GW (G0W0 from r2SCAN) run on scheelite O4ScV finished: calculated band gap = 4.03 eV; vs measured: O4ScV (I41/amd): optical gap = 3.49 eV (77 K, lowest band of the luminescence excitation spectrum)
HSE03 run on Ge5SiSn2 (R3m) finished: calculated band gap = 0.00 eV
HSE06 run on Ga2AlNP2 (I-4m2), -3.6% biaxial strain in the (001) plane finished: calculated band gap = 1.17 eV
HSE06 run on AuCa2 (Cmce), under uniaxial strain of +0.5% in the [100] direction finished: calculated band gap = 0.00 eV
DD-r2SCANH run on hexagonal GaN, +4.5% [0001]/[1-100] shear strain finished: calculated band gap = 3.41 eV; vs measured: unstrained GaN (P63mc): band gap = 3.4 eV (bulk)
r²SCAN run on GeO4Ti (I-4m2), in the TiSnO4 lattice finished: calculated band gap = 2.63 eV
evGW@r2SCAN run on alpha-N4Si3 (P31c), +4.5% [0001]/[11-20] shear strain finished: calculated band gap = 6.73 eV; vs measured: unstrained N4Si3 (P31c): optical gap = 5.6 eV (powder, diffuse reflectance edge)
r2SCAN+D4 run on AsGa2Sb (Cm), under uniaxial strain of -1.5% in the [100] direction finished: calculated band gap = 0.59 eV; vs measured: unstrained GaAs0.5Sb0.5 (alloy, F-43m): band gap = 0.81 eV
optB88-vdW run on AsBiGa2 (I-42d) finished: calculated band gap = 0.00 eV
evGW0@r2SCAN run on rock-salt BaSe finished: calculated band gap = 3.26 eV; vs measured: band gap = 3.6 eV
AK13 run on W4SeTe7 (Cm), +1.6% uniaxial strain along [001], other dimensions held finished: calculated band gap = 0.85 eV
vdW-DF-cx run on ReS3SeSn (P3m1) finished: calculated band gap = 0.00 eV
HSE06 run on BiBr4CdCl2In (C2) finished: calculated band gap = 3.58 eV
HSE06 run on Cs4GaI5 (I4) finished: calculated band gap = 4.19 eV
r²SCAN run on Cu2LaLuO2Te2 (P4mm), in the LaLuCu2O2Se2 lattice finished: calculated band gap = 1.37 eV
HSE06 run on Mg3S7Zn4 (R3m) finished: calculated band gap = 3.54 eV
HSE06 run on MgSrZn2 (R-3m), in the SrMgCu2 lattice finished: calculated band gap = 0.00 eV
LDA run on AsBr6K2Tl (R3) finished: calculated band gap = 1.38 eV
TM run on CuW5 (P4/mmm) finished: calculated band gap = 0.00 eV
HSE06 run on Ba2O4Sc (I4/mmm) finished: calculated band gap = 0.00 eV
r²SCAN run on GaMgTaZn (I-4m2) finished: calculated band gap = 0.00 eV
HSE06+D3(BJ) run on AlGa2InSe3Te (Cm), +1.6% isotropic strain within the (100) plane finished: calculated band gap = 1.12 eV
mBEEF run on B19 NbPt finished: calculated band gap = 0.00 eV; vs measured: NbPt (phase not stated): band gap = 0 eV (a metal, no gap)
HSE06 run on BiCsF4 (P4/mmm) finished: calculated band gap = 4.81 eV
r2SCAN+SOC run on InLuScZn (I4/mmm), +3% isotropic strain within the (110) plane finished: calculated band gap = 0.00 eV
PBEsol run on Mg5SSe2Te2 (Cm) finished: calculated band gap = 1.71 eV
r²SCAN run on CdHfSb (P4/nmm), in the ZnHfSb lattice finished: calculated band gap = 0.00 eV
BEEF-vdW run on Sn4S3SeTe4 (P3m1) (remark: doubtful: it relaxed to a cell whose proportions differ from the given one's by over 8%) finished: calculated band gap = 0.00 eV
HSE06 run on BMg3N3 (P63/mmc), -3% isotropic strain within the (0001) plane finished: calculated band gap = 2.97 eV
HSE06 run on IrMgRuTi (F-43m), +2% isotropic strain within the (111) plane finished: calculated band gap = 0.00 eV
LDA run on In2Al2AsSb3 (Pmm2) finished: calculated band gap = 0.41 eV
r²SCAN run on Zn2SSe (I41/amd), at 2 GPa finished: calculated band gap = 0.00 eV